Calculated properties

DFT-LDA gives tetragonal TiCr₅Ga₂ in P-4m2, tetragonal (under uniaxial strain of -1.5% in the [100] direction) an electronic density of states near the Fermi level (within about 0.2 eV) of 0.708 states/eV per atom.
DFT (PBEsol) gives monoclinic TiMo₃Ge₈ in Pm, monoclinic an electronic density of states near the Fermi level (within about 0.4 eV) of 0.414 states/eV per atom.
DFT (PBEsol) predicts that trigonal MgZn₂F₆ in P-31m, trigonal has a static relative permittivity of 7.1.
hybrid DFT (HSE06) gives Ba4W2SO7 in C2/m an electronic density of states near the Fermi level (within about 0.4 eV) of 0.227 states/eV per atom.
DFT (r2SCAN) gives V4C2InSn in P-6m2 a mass density of 7.204 g/cc, an average nearest-neighbour interatomic distance of 2.247 Å, a unit-cell parameter a of 3.049 Å, a unit-cell parameter c of 13.21 Å and a mean distance d_avg of the 6 nearest atoms from the In site of 2.909 Å.
SevenNet-0 (machine-learned potential) gives tetragonal BaZn₃Si in P4/nmm, tetragonal (remark: doubtful: it relaxed to a cell whose proportions differ from the given one's by over 8%) a Voigt–Reuss–Hill shear modulus of 11.72 GPa, a Young's modulus (Voigt–Reuss–Hill average) of 32.02 GPa, an elastic stiffness c11 of 47.68 GPa, an elastic stiffness c12 of 31.24 GPa, an elastic stiffness c13 of 36.71 GPa and an elastic stiffness c33 of 61.48 GPa.
DFT (r2SCAN) gives rhombohedral Ti₄Ru in R-3m, rhombohedral an atomic volume of 16.0 Å³/atom.
DFT (PBEsol) gives orthorhombic inverse perovskite Sr₃SiO (under +6.75% shear between [010] and [001]) a strain energy of 12.25 meV/atom and a stress in shear of 2.297 GPa.
rev-vdW-DF2 predicts that trigonal TaNbVN₃ in P3m1, trigonal has a calculated bandgap energy of 0.00 eV.
DFT (r2SCAN) predicts that tetragonal Ta₅Nb₄ in I4/mmm, tetragonal (under uniaxial strain of +3% in the [001] direction) has an atomic volume of 18.2 Å³/atom.
MACE-MPA-0 (machine-learned potential) gives monoclinic Ba₂CaTaO₆ in C2/m, monoclinic (under biaxial strain of +1% in the (001) plane) an atomic volume of 16.0 Å³/atom.
DFT (r2SCAN) gives rhombohedral SrBi₂TiO₆ in R3, rhombohedral (pressurized to 3 GPa) (remark: doubtful) an electron band mass of 1.64 m_e.
DFT (r2SCAN) predicts that tetragonal Sr₂Ag₂CoO₂Se₂ in I4/mmm, tetragonal has an electronic density of states near the Fermi level (within about 0.2 eV) of 0.478 states/eV per atom, a spin polarization P close to the Fermi level of -89.24 % and a largest on-site spin moment of 2.286 Bohr magnetons. As measured, it has an ordered moment of 3.7 μB (for Co, 5 K, powder neutron diffraction).
hybrid DFT (HSE06) predicts that Pt2Cu in Fd-3m has an electronic density of states near the Fermi level (within about 0.2 eV) of 0.290 states/eV per atom.
DFT (r2SCAN) gives tetragonal Co₃Cu₅ in P4/mmm, tetragonal an atomic volume of 11.3 Å³/atom.
hybrid DFT (HSE06) predicts that rhombohedral KBa₂O₆I in R-3, rhombohedral (under uniaxial strain of +1.6% in the [11-20] direction) has an atomic volume of 16.4 Å³/atom.
DFT (PBEsol) gives BaPrAlO4 in Fmm2 an atomic volume of 13.0 Å³/atom.
DFT (r2SCAN) gives MgO in R3m a calculated bandgap energy of 4.30 eV. As measured, MgO (rocksalt, Fm-3m) has a band gap of 7.77 eV (300 K).
hybrid DFT (HSE06) gives rhombohedral Sc₂GeO₄ in R-3m, rhombohedral (pressurized to 3 GPa) a calculated bandgap energy of 3.11 eV.
DFT (PBEsol) gives cubic PtAg₃ in Pm-3m, cubic an E_form of 0.01 eV/atom.
MS-B86bl gives chalcopyrite MgSiP₂ in I-42d, tetragonal (under uniaxial strain of -4.5% in the [110] direction) an electron band mass of 0.34 m_e.
rigid-ion Morse (force field) predicts that tetragonal ordered Zr₀.₇₅Ti₀.₂₅O₂ in I-42m, tetragonal (under biaxial strain of +1.6% in the (001) plane) has a strain energy of 10.71 meV/atom and an avg. in-plane stress (+ = tension) of 9.296 GPa.
PET-MAD-S 1.6 (machine-learned potential) gives tetragonal Mg₅Lu in P4/mmm, tetragonal a Voigt–Reuss–Hill shear modulus of 18.11 GPa, a Young's modulus (Voigt–Reuss–Hill average) of 47.22 GPa, an elastic stiffness c11 of 49.99 GPa, an elastic stiffness c12 of 33.19 GPa, an elastic stiffness c13 of 38.14 GPa and an elastic stiffness c33 of 42.81 GPa.
DFT (PBEsol) gives trigonal ordered Mg₀.₅Cd₀.₂₅Zn₀.₂₅S in P3m1, trigonal (under biaxial strain of +1.2% in the (0001) plane) a harmonic average of the effective mass of holes over crystal directions of 0.627 m_e, a strain energy of 1.894 meV/atom and an avg. in-plane stress (+ = tension) of 1.236 GPa.
DFT (PBEsol) gives Sr5Cd in P4/mmm a bulk modulus B of 15 GPa.
DFT (PBEsol) gives rhombohedral MgInGaSiO₆ in R3, rhombohedral a harmonic average of the effective mass of holes over crystal directions of 1.751 m_e.
DFT (PBEsol) gives tetragonal Na₃CrO₄ in I-42m, tetragonal a unit-cell parameter a of 5.797 Å, a unit-cell parameter c of 6.503 Å, a mass density of 2.811 g/cc and an average nearest-neighbour interatomic distance of 1.964 Å.
OFR2 predicts that A15-type V₃Ge (under +1.12% shear between [001] and [110]) has an electronic density of states near the Fermi level (within about 0.2 eV) of 1.468 states/eV per atom.
SevenNet-0 (machine-learned potential) predicts that cubic CaLu₂O₄ in Fd-3m, cubic has a longitudinal wave speed cL in a polycrystal of 5.023 km s⁻¹, an aggregate shear-wave velocity VS of 2.552 km s⁻¹ and a Debye characteristic temperature from elastic data of 344.8 K.
OFR2 gives hexagonal Ca₂PdCuP₂ in P-6m2, hexagonal an E_form of -0.99 eV/atom.
DFT (PBEsol) gives BeMnS2 in I-42d (at 3 GPa) an optical absorption threshold at 10 per micron of 1.781 eV, a reflectance (589 nm) of 35.66 %, a refractive index at 589 nm of 3.463, a 589 nm extinction coefficient of 1.270, a refractive index at 193 nm of 2.156 and a 193 nm extinction coefficient of 1.148.
WC predicts that hexagonal FeB in P-6m2, hexagonal has an electronic density of states near the Fermi level (within about 0.2 eV) of 0.441 states/eV per atom and a Fermi-surface average of vF of 3.638 10⁵ m/s.